Q: What does r2SCAN+rVV10 give for Ge2 S16 Se13 W8 (P-1, no. 2)?
A: The bulk modulus is 38 GPa.

Task: estimate the r2SCAN result for Lu1 O4 Pu1 (Fddd, no. 70).
Answer: bulk modulus 192 GPa

Q: What does r2SCAN+rVV10 give for BiIn2SbS6 (Pmn21)?
A: The bulk modulus is 38 GPa.

Q: What does r2SCAN+rVV10 give for La3 Na3 Se8 Tl1 Y1 (R-3m, no. 166)?
A: The bulk modulus is 40 GPa.

Task: estimate the r2SCAN+rVV10 result for Ba2 K2 Te3 (I213, no. 199).
Answer: bulk modulus 25 GPa

Task: estimate the r2SCAN result for S4 Si1 Zn2 (C2, no. 5).
Answer: bulk modulus 47 GPa

Q: What does r2SCAN give for RbLa3Hf4Sb2Te2O24 (P1)?
A: The bulk modulus is 147 GPa.

Task: estimate the r2SCAN+rVV10 result for GaB4As5 (I-4m2).
Answer: bulk modulus 124 GPa

Task: estimate the r2SCAN result for Ge2 La1 Pd2 (I4/mmm, no. 139).
Answer: bulk modulus 114 GPa

Q: What does r2SCAN give for La2 Ni2 Se1 (P63/mmc, no. 194)?
A: The bulk modulus is 78 GPa.

Q: What does r2SCAN+rVV10 give for TiBrCl (R3m)?
A: The bulk modulus is 21 GPa.

Q: What does PBEsol give for N4 Pa3 Y1 (P4/nmm, no. 129)?
A: The bulk modulus is 222 GPa.

Task: estimate the PBEsol result for Ba2 Si1 (Pnma, no. 62).
Answer: bulk modulus 25 GPa

Task: estimate the r2SCAN result for CaCoRuSi2 (Cmme).
Answer: bulk modulus 119 GPa

Task: estimate the r2SCAN result for Au1 Hf4 Pd1 (Cmmm, no. 65).
Answer: bulk modulus 143 GPa

Q: What does r2SCAN give for Ca1 Ge2 O5 (Pbam, no. 55)?
A: The bulk modulus is 167 GPa.

Q: What does r2SCAN give for P6 Pt4 Sr1 (R-3, no. 148)?
A: The bulk modulus is 155 GPa.

Task: estimate the r2SCAN+rVV10 result for Cd5 Cs4 Mg1 Te8 (I222, no. 23).
Answer: bulk modulus 20 GPa

Q: What does r2SCAN give for CoAlO3 (R32)?
A: The bulk modulus is 267 GPa.

Task: estimate the r2SCAN result for Li1 Mg2 N4 Sc1 Sr2 (P21/m, no. 11).
Answer: bulk modulus 93 GPa

Q: What does r2SCAN+rVV10 give for CsKIn2F6 (P21/m)?
A: The bulk modulus is 33 GPa.

Task: estimate the r2SCAN result for Ta36AuSi17C18 (R3m).
Answer: bulk modulus 235 GPa

Experiment gives Ca2 N1 (R-3m) a bulk modulus of 45 GPa (synchrotron powder XRD in a diamond-anvil cell at room temperature).
Q: What does r2SCAN+rVV10 give for Ca2 N1 (R-3m, no. 166)?
A: The bulk modulus is 37 GPa.

Q: What does r2SCAN give for Pt3Al (P4/mbm)?
A: The bulk modulus is 242 GPa.